Mg2Ru(CN)6 in P-31m by r2SCAN+rVV10 -> volume 14 Å³ per atom
K3NpO4(OH)2 in Pccn by r²SCAN -> volume 15 Å³ per atom
CsSnIBr2 in Pmc21 by r2SCAN+rVV10 -> volume 40 Å³ per atom
ErBiO3 in R3c by r²SCAN -> volume 15 Å³ per atom
Sn6SiO8 in F-43m by r2SCAN+rVV10 -> volume 18 Å³ per atom; vs expt.: Sn6SiO8 (P63mc): volume 18.77 Å³/atom (diffraction)
Sm4PdO7 in C2/m by r²SCAN -> volume 14 Å³ per atom
ScCuH2 in P4/mmm by r²SCAN -> volume 9 Å³ per atom
NbSe in P-6m2 by r²SCAN -> volume 18 Å³ per atom
ordered Sn0.5Si0.5O2 in Cmmm by r²SCAN -> volume 10 Å³ per atom
ordered PdIn0.5Al0.5 in Fm-3m by GGA-PBEsol -> volume 16 Å³ per atom
Rb2TlPo6 in Immm by r2SCAN+rVV10 -> volume 43 Å³ per atom
LiCoF4 in Cmmm by r²SCAN -> volume 10 Å³ per atom; vs expt.: LiCoF4 (P21/c): volume 10.61 Å³/atom (diffraction)
Sc2PbC MAX phase by r²SCAN -> volume 19 Å³ per atom
LiLuF4 in I4/mcm by r²SCAN -> volume 11 Å³ per atom
Rb4TiO4 in I-4 by r²SCAN -> volume 23 Å³ per atom
Pb2DySbO6 in R-3 by r²SCAN -> volume 14 Å³ per atom